DFT results

VNbO4 (Cmmm), under an applied pressure of 10 GPa by TPSS → computed band gap E_g 0.00 eV
MnFe3 (P4/mmm) by PET-OMat-S (machine-learned potential) → volume per atom 11.2 Å^3/atom
ilmenite sodium antimonate (R-3), +1% (0001) biaxial strain by DFT (PBEsol) (remark: without LO-TO splitting) → maximum zone-center phonon frequency (no LO-TO splitting) 630 cm^-1
ordered CuIn0.5Al0.5O2 (P-3m1) by MACE-MPA-0 (machine-learned potential) (remark: without LO-TO splitting) → maximum zone-center phonon frequency (no LO-TO splitting) 711 cm^-1
ordered InSe0.5S0.5 (R3m), under an applied pressure of 4 GPa by PBE+D3(BJ) (remark: without LO-TO splitting) → maximum zone-center phonon frequency (no LO-TO splitting) 282 cm^-1
Li2PbNP (P4/mmm) by RPBE+D3 (remark: doubtful: it includes the strain energy of another functional's geometry) → ΔH_f 0.01 eV per atom
gold (Au) by DFT (r2SCAN) → density of states within about 0.2 eV of the Fermi energy 0.270 states/eV per atom, average band velocity magnitude at E_F 14.26 10⁵ m/s, G_VRH 18.34 GPa, polycrystalline Young's modulus (Hill) 52.92 GPa, C11 168.7 GPa, C12 147.1 GPa; vs observed: shear modulus 27 GPa (fcc), Young's modulus 81 GPa (hard), C11 186 GPa (single crystal, 298 K, adiabatic), C12 163.1 GPa (fcc, 298 K)
palladium ditelluride (PdTe2) (P-3m1) by DFT (PBEsol) → density of states within about 0.2 eV of the Fermi energy 0.490 states/eV per atom
PdNiGeSi (Pm), -3% [100] uniaxial strain by DFT (r2SCAN) → density of states within about 0.4 eV of the Fermi energy 0.281 states/eV per atom, strain energy per atom 6.361 meV/atom, axial stress under uniaxial loading (tensile positive) -4.700 GPa
zirconium disulfide (ZrS2) (Pbcn) by SevenNet-0 (machine-learned potential) → volume per atom 23.1 Å^3/atom
Sc4HfZrSi2O14 (Cm) by DFT (PBE) → m_e* 2.30 m₀
cubic hafnia (Fm-3m) by hybrid DFT (HSE06) → computed band gap E_g 5.35 eV; vs observed: HfO2 (phase not stated): band gap 5.6 eV
zinc-blende BeS (F-43m) by DFT (r2SCAN) → volume per atom 14.5 Å^3/atom
RuCo2NiSi8 (Cm), under an applied pressure of 8 GPa by optB88-vdW → volume per atom 13.0 Å^3/atom
ordered Cd0.5Hg0.5S0.25Te0.75 (Pm), -1.2% (100) biaxial strain by PET-OMAD-S+D3(BJ) (machine-learned potential) → volume per atom 30.5 Å^3/atom
HfNbSi2 (Pmmm) by DFT (PBE) (remark: doubtful: it includes the strain energy of another functional's geometry) → ΔH_f -0.39 eV per atom
SnSSe (P2/m), +2% [001] uniaxial strain by MACE-MPA-0+D3(BJ) (machine-learned potential) (remark: without LO-TO splitting) → maximum zone-center phonon frequency (no LO-TO splitting) 289 cm^-1
Ta2WN3 (R32) by DFT (PBEsol) → computed band gap E_g 0.00 eV
ordered Si0.5Ge0.5 (P6_3/mmc) by rev-vdW-DF2 → density of states within about 0.2 eV of the Fermi energy 0.344 states/eV per atom
t-zirconium dioxide by DFT (r2SCAN) (remark: doubtful: two programs disagree under PBEsol) → static k value 55.9; vs observed: static permittivity 26 (tetragonal, ceramic, 298 K, at 100 kHz)
Ga2PN (P-4m2) by r2SCAN+D4 → computed band gap E_g 0.98 eV
PtNi3Ge4 (Pm) by DFT (PBE) → volume per atom 14.6 Å^3/atom
SrRuO3 (I4/mcm) by DFT (PBEsol) → density of states within about 0.2 eV of the Fermi energy 0.535 states/eV per atom, spin polarization ratio near the Fermi energy -20.10 %, maximum local spin moment 0.862 Bohr magnetons; vs observed: SrRuO3 (perovskite, Pnma): ordered moment 1.4 μB (for Ru, neutron diffraction)
ZrHf2S6 (P-3m1) by hybrid DFT (HSE06) → computed band gap E_g 1.62 eV
TaOS (Pmn2_1), under an applied pressure of 1.5 GPa by DFT (PBE) → density of states within about 0.2 eV of the Fermi energy 0.450 states/eV per atom
cubic lanthanum oxyfluoride (F-43m) by BLYP → volume per atom 16.5 Å^3/atom; vs observed: LaOF (R-3m): volume 15.96 Å³/atom (diffraction)
SnCdSSe, nanosheet by hybrid DFT (HSE06) → computed E_g (direct) 1.137 eV
B2NP (P-6m2) by PBE+D3(BJ) → volume per atom 12.1 Å^3/atom
ordered Si0.25Ge0.75O2 (Immm), +1.5% (001) biaxial strain by PBE+D3(BJ) → strain energy per atom 8.078 meV/atom, average of the two in-plane principal stresses (tension taken as positive) 8.997 GPa
BiSbTe3 (P2/m) by r2SCAN+rVV10 → computed band gap E_g 0.23 eV
ZrTiSn2Te8 (P2/m), -0.8% biaxial strain in the (100) plane by DFT-LDA → volume per atom 29.2 Å^3/atom
CrNi4 (I4/m) by SevenNet-0 (machine-learned potential) (remark: without LO-TO splitting) → maximum zone-center phonon frequency (no LO-TO splitting) 276 cm^-1